ordered AlTe0.5Se0.5 [R3m, no. 160] by PBE+D3(BJ) → elastic constant C13 10.81 GPa, elastic constant C33 33.55 GPa, elastic constant C44 9.18 GPa
Pt8In2Te [P4/mmm, no. 123], under biaxial strain of -4.5% in the (001) plane by DFT (PBE) → density of states within about 0.4 eV of the Fermi level 0.470 states/eV per atom
Nb3W2Mo [P3m1, no. 156], under uniaxial strain of +0.8% in the [11-20] direction by PET-OMat-S (machine-learned potential) → volume 17 Å³/atom
germanium(II) telluride [Cmcm, no. 63] by rev-vdW-DF2 → density 5.985 g/cm³, mean distance to the nearest neighbour 2.733 Å, lattice constant a 4.233 Å, lattice constant b 12.20 Å, lattice constant c 4.302 Å, mean distance from the Te site to its 5 nearest neighbours 2.965 Å [experiment: GeTe (rhombohedral, low-temperature, R3m): density = 6.2 g/cm³ (experimental density)]
RuCoBr6 [P-31m, no. 162] by PBE+D3(BJ) → formation energy -0.5 eV/atom
copper(II) diselenite [C2/c, no. 15], under biaxial strain of -0.75% in the (010) plane by LDA+U (remark: not the ground state) → largest spin moment on one atom 0.000 μB [experiment: CuSe2O5 (C2/c): ordered moment = 0.52 μB (for Cu, at 6 K, by neutron diffraction, on a single crystal)]
Cs2FI [R-3m, no. 166] by DFT (PBE) (remark: without LO-TO splitting) → highest zone-center phonon 128 cm-1
Cd2SSe [P-4m2], P-4m2 order with 67% unlike pairs by DFT-LDA → energy relative to the I212121 order 1.933 meV/atom
In4Te2SeS [P3m1], -1% uniaxial strain along [11-20] by hybrid DFT (HSE06) (remark: doubtful: the step to a band edge, which was taken from another method's bands, may not hold here) → calculated band gap 0.6 eV
CuAu-type In0.5Ga0.5P by DFT (PBE) → volume 24 Å³/atom
Co3O4 [Fd-3m] by PET-OMat-S (machine-learned potential) → volume 10 Å³/atom [experiment: volume = 9.43 Å³/atom (296 K, diffraction)]
ZrTiSiGe [Pmm2, no. 25] by DFT (PBE) (remark: doubtful: it includes the strain energy of another functional's geometry) → formation energy -0.5 eV/atom
SiSI2 [C2/m, no. 12] by DFT-LDA → density of states within about 0.2 eV of the Fermi level 0.430 states/eV per atom
CdMnS2 [Cm, no. 8] by DFT (PBE) → electron effective mass 0.24 m_e
yttrium orthoscandate [P63/mmc, no. 194], under biaxial strain of +1.2% in the (10-10) plane by PET-MAD-S 1.6 (machine-learned potential) → volume 14 Å³/atom
GePbCSn [R3m] by DFT-LDA → volume 23 Å³/atom
LaRu3Si2 [P6/mmm] by PET-MAD-S 1.6 (machine-learned potential) → formation energy -0.7 eV/atom
ScHgGe [F-43m, no. 216] by DFT (PBE) → calculated band gap 0.0 eV
CsCl-type HfPd by DFT (PBEsol) → calculated band gap 0.0 eV
wurtzite magnesium telluride, under biaxial strain of +1.5% in the (0001) plane by PBE+D3(BJ) → electron effective mass 0.18 m_e
wurtzite ZnTe [P63mc] by DFT (PBEsol) (remark: doubtful) → mean electronic relative permittivity 8.770 [experiment: ZnTe (cubic, F-43m): electronic permittivity = 7.3 (300 K)]
Co6PtPd [P4/mmm, no. 123] by SevenNet-0 (machine-learned potential) → volume 12 Å³/atom
Ni3Zn [Pm-3m], on the lattice of Ni3Si by DFT-LDA → magnetic moment 0.3 μB/atom
BaB6 [Pm-3m], -3.6% biaxial strain in the (110) plane by PET-OMAD-S+D3(BJ) (machine-learned potential) (remark: without LO-TO splitting) → highest zone-center phonon 1241 cm-1